{"compound": "K3TeF", "space_group": "Pm-3m, no. 221", "method": "r²SCAN", "lattice parameter a [Å]": 5.256, "crystal density [g/cc]": 3.018, "mean NN distance [Å]": 2.846, "average distance between K and its 2 nearest neighbours [Å]": 2.628, "measured": "a = 5.255 Å (powder X-ray diffraction)"}
{"compound": "In2ZnSe4", "space_group": "I-4, no. 82", "method": "r²SCAN", "formation energy per atom [eV per atom]": -0.76}
{"compound": "Au2InSb", "space_group": "R-3m, no. 166", "method": "MS0", "density of electronic states g(E) within roughly 0.2 eV on either side of the Fermi level [states/eV per atom]": 0.428, "⟨vF⟩ [10⁵ m/s]": 11.44}
{"compound": "Au3V3Nb", "space_group": "P6mm, no. 183", "method": "PET-OMat-S (machine-learned potential)", "remark": "not the ground state", "B0 [GPa]": 138}